Computed values

| formula | symmetry | system | theory | result | measured |
|---|---|---|---|---|---|
| CuCr2S4 | I41/amd | - | DFT (PBEsol) | cell length a 6.847 Å; unit-cell edge length c 9.676 Å | - |
| monoclinic Ag$_{2}$CO$_{3}$ | P2$_{1}$/m | - | DFT (PBEsol) | cell length a 3.140 Å; b-axis lattice constant 9.584 Å; unit-cell edge length c 4.948 Å; density 6.180 g/cm3; average distance from each atom to its closest neighbor 1.587 Å; β angle of the conventional unit cell 95.71 ° | a = 4.852, b = 9.553, c = 3.255 Å (diffraction structure refinement, on the paper's own axes), density = 6.077 g/cm³ (monoclinic, 293 K) |
| rhombohedral MgZn$_{2}$S$_{3}$ | R3m | Al-for-Zn substitution (site 3 of 4), site fraction 1/16 | DFT (PBE) | cell length a 3.927 Å; unit-cell edge length c 57.49 Å; mean dopant-site bond length (CN = 4) 2.325 Å; relative change in mean atomic volume 0.944 % | - |
| trigonal Pt$_{3}$TeSe$_{5}$ | P31m | Ga-for-Pt substitution, site fraction 1/9 | rev-vdW-DF2 | cell length a 6.620 Å; unit-cell edge length c 5.129 Å; mean dopant-site bond length (CN = 6) 2.617 Å; relative change in mean atomic volume 1.106 % | - |
| monoclinic ordered Ta$_{0.5}$Nb$_{0.5}$P | Cm | Hf-for-Nb substitution (site 1 of 3), site fraction 1/9 | r2SCAN meta-GGA | cell length a 15.22 Å; b-axis lattice constant 3.332 Å; unit-cell edge length c 10.03 Å; mean dopant-site bond length (CN = 6) 2.578 Å; relative change in mean atomic volume 0.675 % | - |
| orthorhombic ordered PdSi$_{0.5}$Ge$_{0.5}$ | Pmc2$_{1}$ | - | DFT (PBEsol) | cell length a 3.517 Å; b-axis lattice constant 6.147 Å; unit-cell edge length c 5.618 Å; density 8.572 g/cm3; average distance from each atom to its closest neighbor 2.451 Å; shortest interatomic distance d$_{min}$ 2.417 Å | - |
| NbMoN2 | P-6m2 | - | DFT (PBE) | cell length a 2.959 Å; unit-cell edge length c 5.503 Å; density 8.632 g/cm3; average distance from each atom to its closest neighbor 2.186 Å; shortest interatomic distance d$_{min}$ 2.178 Å | - |
| rhombohedral ordered InSe$_{0.5}$S$_{0.5}$ | R3m | Cl-for-Se substitution, site fraction 1/7 | PBE+D3(BJ) | cell length a 3.955 Å; unit-cell edge length c 24.54 Å; mean dopant-site bond length (CN = 3) 2.712 Å; relative change in mean atomic volume -0.578 % | - |
| monoclinic SnGe$_{2}$O$_{6}$ | C2 | Ta-for-Sn substitution, site fraction 1/4 | r2SCAN meta-GGA | cell length a 9.378 Å; b-axis lattice constant 4.950 Å; unit-cell edge length c 5.843 Å; mean dopant-site bond length (CN = 4) 1.848 Å; relative change in mean atomic volume 2.459 % | - |
| WMo2C3 | P-6m2 | Nb substituting for Mo, 1 in 8 | r2SCAN meta-GGA | cell length a 2.924 Å; unit-cell edge length c 8.503 Å; mean dopant-site bond length (CN = 6) 2.234 Å; relative change in mean atomic volume 0.831 % | - |
| orthorhombic Sc$_{2}$SnO$_{5}$ | Cmcm | - | DFT (PBEsol) | cell length a 3.924 Å; b-axis lattice constant 10.41 Å; unit-cell edge length c 10.43 Å; density 4.502 g/cm3; average distance from each atom to its closest neighbor 2.027 Å; shortest interatomic distance d$_{min}$ 1.995 Å | - |
| Ni3Ag3Al2 | Pmm2 | Cd substituting for Al (site 1 of 2), 25% Cd | DFT (PBE) | cell length a 4.431 Å; b-axis lattice constant 5.536 Å; unit-cell edge length c 4.762 Å; mean dopant-site bond length (CN = 12) 2.756 Å; relative change in mean atomic volume 2.855 % | - |